We ran MACE-MPA-0 (machine-learned potential) on monoclinic GaO3Y (space group C2/m, No. 12) (remark: without LO-TO splitting) and found that its top zone-centre optical mode is 673 cm^-1.
When tetragonal KMgN2Sc (space group P-4m2, No. 115) (+1.6% uniaxial strain along [001]) is calculated with PBE+rVV10L (remark: without LO-TO splitting), the top zone-centre optical mode is 492 cm^-1.
We ran PET-OMAD-S (machine-learned potential) on In2B2PSbAs2 (space group C2) (remark: without LO-TO splitting) and found that its top zone-centre optical mode is 657 cm^-1.
We ran DFT (PBE) on BiSbO4 (space group Cmmm) (remark: without LO-TO splitting) and found that its top zone-centre optical mode is 664 cm^-1. Measurements on BiSbO4 (C2/c) find a highest zone-centre phonon of 783 cm⁻¹ (powder, Raman).
We ran MACE-MPA-0 (machine-learned potential) on trigonal lanthanum scandate (LaScO3) (space group P3m1, No. 156) (remark: without LO-TO splitting) and found that its top zone-centre optical mode is 622 cm^-1.
We ran DFT (PBEsol) on trigonal Mg4S2SeTe (space group P3m1, No. 156) (remark: without LO-TO splitting) and found that its top zone-centre optical mode is 382 cm^-1.
We ran DFT-LDA on Na2MgHg (space group P63/mmc) (remark: without LO-TO splitting) and found that its top zone-centre optical mode is 211 cm^-1.
When tetragonal zirconium germanate (ZrGeO4) (space group P-4m2, No. 115) is calculated with SevenNet-0 (machine-learned potential) (remark: without LO-TO splitting), the top zone-centre optical mode is 674 cm^-1. Measurements on ZrGeO4 (I41/a) find a highest zone-centre phonon of 802 cm⁻¹ (powder, Raman spectroscopy).